In$_{3}$GaAl$_{2}$As$_{5}$P [Cm]; DFT (r2SCAN); volume per atom: 25.0 A^3/atom
C$_{6}$H$_{16}$Al$_{2}$Cl$_{4}$N$_{2}$ [P$\bar{1}$]; HSE06+D3; volume per atom: 11.4 A^3/atom
oxygen [P4$_{2}$/mnm], at 6 GPa; rev-vdW-DF2; total magnetic moment per atom: 0.99 μ_B/atom
Ta$_{8}$Pt [I4/mmm]; DFT (r2SCAN); a-axis length: 9.682 angstrom; unit-cell edge length c: 3.392 angstrom; density: 17.16 g/cm3; mean nearest-neighbour distance: 2.838 angstrom
Au$_{9}$InSn$_{2}$ [P$\bar{6}$m2], (0001)-plane biaxial strain: +1.5%; DFT (PBEsol) (remark: doubtful); ΔE vs. the undeformed cell: 0.514 meV per atom
PtFe$_{6}$Ni$_{7}$ [P4/mmm], at 1.5 GPa; DFT (r2SCAN); volume per atom: 11.4 A^3/atom
SnSe2 [R-3m]; r2SCAN+rVV10; computed electronic band gap: 0.53 eV [expt.: SnSe2 (P-3m1): band gap 1.0 eV (n-type)]
CaAl$_{2}$Te$_{4}$ [I422]; MS2; reciprocal of the direction-averaged inverse hole effective mass: 0.512 m₀
D022 VPt$_{3}$; DFT (PBEsol); volume per atom: 14.4 A^3/atom [expt.: volume 14.58 Å³/atom (diffraction)]
TiFeCoGe [F-43m], on the lattice of CrFeCoGe; r2SCAN+rVV10; total magnetic moment per atom: 0.25 μ_B/atom
indium monobismuthide [P4/nmm], (100) biaxial strain, ε$_{∥}$ = -3.6%, ε$_{⊥}$ = 0; hybrid DFT (HSE06) (remark: doubtful); density of states N(E) averaged over approximately E$_{F}$ ± 0.2 eV: 0.115 states/eV per atom
Ba$_{2}$SbTaO$_{6}$ [R$\bar{3}$], at 6 GPa; GW (G₀W₀@PBEsol); computed lowest direct bandgap: 2.363 eV
C$_{4}$Se$_{6}$ [P2$_{1}$/c]; r2SCAN+D3(BJ); strong-absorption onset (α = 10 μm⁻¹): 1.747 eV; reflectance R at λ = 589 nm: 30.69 %; n at 589 nm: 3.135; imaginary part of the refractive index at 589 nm: 0.996; n at 193 nm: 1.953; imaginary part of the refractive index at 193 nm: 0.859
μ-Ta$_{7}$Fe$_{6}$; DFT (PBEsol); volume per atom: 14.1 A^3/atom
C31H19N3 [Cc], -1.5% biaxial strain in the (001) plane; rVV10; a-axis length: 16.31 angstrom; cell length b: 13.83 angstrom; unit-cell edge length c: 9.314 angstrom; density: 1.374 g/cm3; mean nearest-neighbour distance: 1.169 angstrom; shortest N–X distance (X in the first shell): 1.166 angstrom
C$_{10}$H$_{22}$Cl$_{4}$Se$_{2}$Sn [C2/c], at 1 GPa; rVV10 (remark: doubtful); reciprocal of the direction-averaged inverse hole effective mass: 5.197 m₀
SrCu2GeSb2 [P-3m1], +2% biaxial strain in the (0001) plane; WC; computed electronic band gap: 0.00 eV
HfZr$_{2}$S$_{3}$Se$_{3}$ [Cm]; r2SCAN+D3(BJ); computed electronic band gap: 0.93 eV
Be$_{2}$Zn$_{2}$STe$_{3}$ [Pmm2], at 1.5 GPa; DFT (r2SCAN); m$_{e}$*: 0.37 m₀
germanium-III, (001)-plane biaxial strain: -0.5%; DFT (r2SCAN); volume per atom: 20.7 A^3/atom [expt.: unstrained Ge (P43212): volume 20.45 Å³/atom (diffraction)]
Ta$_{3}$Ru$_{3}$AgAl [Pmm2]; DFT (PBEsol); K$_{0}$: 225 GPa
BaZrAs$_{2}$ [P6$_{3}$/mmc], (10$\bar{1}$0) biaxial strain, ε$_{∥}$ = +1%, ε$_{⊥}$ = 0; DFT (r2SCAN); mean nearest-neighbour distance: 2.913 angstrom; shortest As–X distance (X in the first shell): 2.795 angstrom; maximum first-shell bond length around arsenic: 2.804 angstrom
lead disulfide [P4/nmm], lattice fixed to that of NpS$_{2}$; DFT (PBEsol); density of states N(E) averaged over approximately E$_{F}$ ± 0.2 eV: 0.543 states/eV per atom
β-tellurium(IV) oxide; PET-OMat-S+D3(BJ) (machine-learned potential); volume per atom: 15.2 A^3/atom [expt.: volume 15.36 Å³/atom (diffraction)]